formula & space group & system & method & remark & result & experimental value \\
\hline
rhombohedral ordered Hf$_{0.6}$Zr$_{0.4}$N & R$\bar{3}$m & - & SevenNet-0 (machine-learned potential) & - & average volume per atom 11.9 Å³ per atom & - \\
trigonal RbAu$_3$PI & P3m1 & +1.5% shear deformation between [11$\bar{2}$0] and [0001] & MACE-MPA-0 (machine-learned potential) & - & E(ε) − E(0) 0.066 meV/atom; shear stress component 0.040 GPa & - \\
cubic CsKTeCl$_6$ & F$\bar{4}$3m & under uniaxial strain of +1% in the [110] direction & DFT (r2SCAN) & - & calculated lowest direct bandgap 3.064 eV & - \\
tetragonal Sc$_2$GaN$_3$ & I4/mmm & - & PBEsol0 & - & calculated bandgap energy 2.15 eV & - \\
GaAlAsSb & R3m & +1.6% biaxial strain in the (0001) plane & PET-OMAD-S (machine-learned potential) & - & average volume per atom 26.5 Å³ per atom & - \\
rhombohedral TiHfCN & R3m & - & MS2 & - & DOS near E$_F$ (about ±0.2 eV) 0.276 states/eV per atom; average Fermi velocity 7.179 10⁵ m/s & - \\
monoclinic ZrHf$_2$N$_4$ & Pm & - & r2SCAN+D3(BJ)-ATM & - & electron effective mass m* 0.76 m0 & - \\
rhombohedral GaS & R$\bar{3}$m & - & HSE06@PBE & - & calculated bandgap energy 2.32 eV & GaS (3-layer polytype, R-3m): band gap 2.55 eV (film, room-temperature photoluminescence) \\
monoclinic Si$_2$GeO$_6$ & C2 & - & rev-vdW-DF2 & - & calculated bandgap energy 4.80 eV & - \\
monoclinic ordered Hg$_{0.75}$Zn$_{0.25}$S$_{0.5}$Se$_{0.5}$ & Cm & - & DFT (LDA) & without LO-TO splitting & highest optical phonon frequency at Γ 297 cm⁻¹ & - \\
Ti3VB4 & Pm & +3% biaxial strain in the (001) plane & vdW-DF2 & - & average volume per atom 11.2 Å³ per atom & - \\
monoclinic In$_2$GaYN$_4$ & Pm & - & DFT (PBEsol) & - & bulk modulus K 136 GPa & - \\
GaBP2 & R3m & +0.8% biaxial strain in the (0001) plane & r2SCAN+D3(BJ) & - & electron effective mass m* 0.32 m0 & - \\
TiSiO4 & F-43m & - & r2SCAN+D3(BJ)-ATM & - & polycrystalline shear modulus in the Voigt-Reuss-Hill approximation 27.37 GPa; Young's modulus (Voigt–Reuss–Hill average) 76.41 GPa; single-crystal elastic constant C11 146.3 GPa; single-crystal elastic constant C12 110.4 GPa; single-crystal elastic constant C44 36.28 GPa & - \\
tetragonal ZnSiF$_6$ & P4/mmm & - & DFT (LDA) & - & average volume per atom 13.6 Å³ per atom & - \\
monoclinic ordered Zr$_{0.5}$Ti$_{0.5}$GeSi & C2 & - & optB88-vdW & - & DOS near E$_F$ (about ±0.2 eV) 0.363 states/eV per atom & - \\